Simulation summary

Crystal	Space group	Case	Functional	Result	measured
La3Cu3Sb4	I-43d	-	r2SCAN	lattice constant a 9.888 Å	a = 9.83 Å
Ba2AuCu	Pmc21	palladium substitutional on gold, 1 out of 8	r2SCAN	lattice constant a 4.700 Å; lattice constant b 6.452 Å; lattice constant c 8.616 Å; mean distance from the doped site to its 2 nearest neighbours 2.660 Å; change in volume per atom -0.692 %	-
SrIn2P2	R-3m	tin substitutional on indium, 1 out of 14	r2SCAN	lattice constant a 4.134 Å; lattice constant c 27.09 Å; mean distance from the doped site to its 4 nearest neighbours 2.704 Å; change in volume per atom 1.094 %	-
Mo2C	P-31m	-	r2SCAN	lattice constant a 5.215 Å; lattice constant c 4.754 Å	-